Crystal  Symmetry  Case  Method  Mean atomic volume [Å³ per atom]  measured
GaThTe3  R-3  -  r2SCAN+rVV10  35.8  -
trigonal Cd<sub>3</sub>Si<sub>2</sub>Se<sub>6</sub>  P-31c  -  r2SCAN+rVV10  24.2  -
rhombohedral Cr<sub>2</sub>B<sub>9</sub>P<sub>13</sub>  R3m  -  hybrid DFT (HSE06)  12.2  -
YPt7O15F  R3  -  B3LYP  10.7  -
orthorhombic La<sub>4</sub>Si<sub>2</sub>PO<sub>8</sub>Cl  Pnma  -  r2SCAN+rVV10  16.0  -
AlVO4  P-1  -  r2SCAN+U  11.8  -
In4Ga3O9(AsO4)  R-3  -  DFT (r2SCAN)  12.0  -
triclinic Y<sub>11</sub>W<sub>12</sub>SiO<sub>48</sub>  P1  -  r2SCAN+U  12.9  -
rhombohedral ScIn<sub>2</sub>GaO<sub>6</sub>  R3  -  DFT (r2SCAN)  11.6  -
triclinic Ga<sub>5</sub>V<sub>4</sub>O<sub>16</sub>(PO<sub>4</sub>)·H<sub>2</sub>O  P1  -  HSEsol  16.7  -
triclinic AgWO<sub>4</sub>  P-1  -  DFT (r2SCAN)  12.8  -
cubic Mg<sub>3</sub>GeS<sub>4</sub>  Pm-3m  -  r2SCAN+rVV10  18.0  -
orthorhombic ScGe<sub>4</sub>  Cmcm  no spin  DFT (r2SCAN)  18.6  -
rhombohedral Pb<sub>21</sub>CoV<sub>7</sub>O<sub>32</sub>(PO<sub>4</sub>)<sub>6</sub>  R3  -  r2SCAN+rVV10  14.2  -
hexagonal Ta<sub>2</sub>Nb<sub>2</sub>Si<sub>2</sub>C<sub>3</sub>  P6<sub>3</sub>/mmc  -  DFT (r2SCAN)  13.2  -
cubic Hg<sub>2</sub>Pt<sub>2</sub>O<sub>7</sub>  Fd-3m  -  SCAN  11.9  -
trigonal CrTe<sub>2</sub>  P3m1  -  r2SCAN+rVV10  25.9  -
trigonal AgSbTeO<sub>6</sub>  P-31c  -  DFT (r2SCAN)  13.8  -
orthorhombic KSc<sub>3</sub>In<sub>2</sub>Se<sub>6</sub>  Cmcm  -  r2SCAN+rVV10  25.2  -
NASICON-type SrTi<sub>4</sub>(PO<sub>4</sub>)<sub>6</sub>  -  -  r2SCAN+U  13.0  -
tetragonal CuHg<sub>2</sub>AlTe<sub>4</sub>  I-4  -  r2SCAN+rVV10  30.6  -
L21 ScAu<sub>2</sub>In  -  -  DFT (r2SCAN)  19.1  volume 18.73 Å³/atom (diffraction)
tetragonal Ho<sub>4</sub>Si<sub>3</sub>B<sub>8</sub>  P4/mbm  -  DFT (r2SCAN)  13.0  -
tetragonal RbGaGe<sub>4</sub>Se<sub>10</sub>  I-4  -  r2SCAN+rVV10  35.6  -
hexagonal Ni<sub>3</sub>GeBi  P-6m2  -  r2SCAN+rVV10  14.5  -
Nb2W4Ni6P11S2  R3m  no spin  DFT (r2SCAN)  14.2  -
Ag2MoO4  Fd-3m  -  r2SCAN+U  14.4  volume 14.45 Å³/atom (298 K, diffraction)
Ca2MoRe2O12  C2/c  -  DFT (r2SCAN)  14.3  -
Na2La2AlV2O10  I4/mmm  -  DFT (r2SCAN)  11.4  -
monoclinic GaTeI  P2<sub>1</sub>/c  -  DFT (r2SCAN)  37.3  -
orthorhombic Ta<sub>15</sub>C<sub>13</sub>  Immm  -  DFT-PBEsol  11.6  -
tetragonal Ba<sub>10</sub>Zr<sub>4</sub>TiS<sub>20</sub>  I4/m  -  vdW-DF3-opt2  26.9  -